DFT results

1. CdAl2Te4 [I41/amd], Ga substituting for Cd, 1 in 4: DFT (r2SCAN) energy of substitution 0.86 eV
2. bcc niobium metal, (110) surface plane, slab thickness = 13.8 Å: DFT (LDA) DOS near E_F (about ±0.2 eV) 1.341 states/eV per atom
3. theta-aluminium oxide, (100) surface plane, slab thickness = 17.4 Å: MS2 calculated electronic band gap 4.82 eV; vs measured: bulk Al2O3 (θ, C2/m): band gap 7.4 eV
4. Sn5S7Se3 [Cm]: PBE+D3(BJ) electron band mass 0.33 m_e
5. CuPt-ordered InGaP2: DFT (LDA) (remark: doubtful: it includes the strain energy of another functional's geometry) E_f -0.26 eV per atom
6. In2Te3 (diindium tritelluride) [Immm], neutral tellurium vacancy (site 1 of 4), 30 atoms per supercell: DFT-PBE DOS near E_F (about ±0.4 eV) 0.483 states/eV per atom
7. zircon thorium orthogermanate, lanthanum-on-thorium substitution, 1 out of 6: PBE0 calculated largest gap near E_F 5.405 eV, calculated ε(lowest unoccupied) − ε(highest occupied) 0.000 eV, total magnetic moment per cell 1 Bohr magnetons, max. atomic spin moment m_s 0.132 Bohr magnetons
8. InAl2 [P-3m1], (10-10) surface plane, slab thickness = 15.9 Å: PBE+D3(BJ) (remark: doubtful: it includes the strain energy of another functional's geometry) surface energy γ 0.52 J/m^2
9. NiSi (nickel monosilicide) [Pmmn], (001) surface plane, slab thickness = 4.7 Å: DFT (r2SCAN) work function φ 4.59 eV; vs measured: NiSi (Pnma): work function 4.84 eV
10. Co6NiPtSi8 [R3]: DFT (LDA) average volume per atom 10.9 Å^3/atom
11. InGaN2 [P3m1], (11-20) surface plane, slab thickness = 10.1 Å: DFT (LDA) (remark: doubtful: it includes the strain energy of another functional's geometry) surface energy γ 1.51 J/m^2
12. CoNiCu2 [P4mm], gold-on-copper substitution (next to 8 Cu and 4 Ni), (001)-oriented, in-plane biaxial strain of -3.6%, 1 of 18 sites doped: PET-OMat-S (machine-learned potential) energy of substitution 0.66 eV
13. LiAlH4 (LAH) [P-43m], (110) surface plane, slab thickness = 8.5 Å: DFT-PBEsol E_vac − E_VBM 6.55 eV
14. cubic aluminium phosphide: rev-vdW-DF2 average volume per atom 20.8 Å^3/atom
15. Sr2PdAu3Ge4 [C222]: PET-MAD-S 1.6 (machine-learned potential) E_f -0.56 eV per atom
16. Al4AsP3 [P-43m]: GFN1-xTB (tight binding) G_H 35.77 GPa, modulus of elasticity (Hill average) 91.63 GPa, highest Γ-point phonon frequency of the simulation cell 379.9 1/cm, formation energy referenced to the F-43m phases of AlP and AlAs -21.68 meV per atom, polycrystalline Poisson's ratio ν (Hill average) 0.281, H_V (empirical estimate) 5.401 GPa
17. SnSe2 (tin(IV) selenide) [I4_1/amd], aluminum-on-tin substitution, 1 out of 8: DFT-PBE unit-cell parameter a 7.744 Å, c-axis length 10.96 Å, mean dopant–neighbour distance over the 6 closest atoms 2.611 Å, relative change in mean atomic volume -2.955 %
18. Fe6Co3PdNi2 [Cmmm]: DFT-PBE DOS near E_F (about ±0.4 eV) 1.000 states/eV per atom, spin polarization ratio near the Fermi energy -41.22 %, max. atomic spin moment m_s 2.625 Bohr magnetons
19. wurtzite beryllium telluride, (11-20) surface plane, slab thickness = 4.0 Å: DFT-PBEsol calculated electronic band gap 2.84 eV; vs measured: bulk BeTe (zinc blende, F-43m): band gap 2.8 eV (300 K, indirect, optical reflection)
20. TaWN2 [Pmn2_1], (100) surface plane, slab thickness = 4.6 Å: DFT (r2SCAN) DOS near E_F (about ±0.2 eV) 0.312 states/eV per atom
21. Ga4Al2N3P3 [Cm]: DFT (LDA) (remark: doubtful) DOS near E_F (about ±0.4 eV) 0.029 states/eV per atom
22. cadmium germanium diphosphide chalcopyrite, (110) surface plane, slab thickness = 8.1 Å: DFT-PBE E_vac − E_CBM 4.43 eV; vs measured: CdGeP2 (chalcopyrite, I-42d): electron affinity 3.98 eV
23. NiAs-type chromium monoantimonide, (10-10) surface plane, slab thickness = 10.1 Å: AM05 magnetic moment per atom 1.38 μB/atom
24. cubic zinc telluride, (110) surface plane, slab thickness = 8.7 Å: HSE06@PBE E_vac − E_VBM 5.73 eV; vs measured: ionisation energy 5.76 eV ((110) face)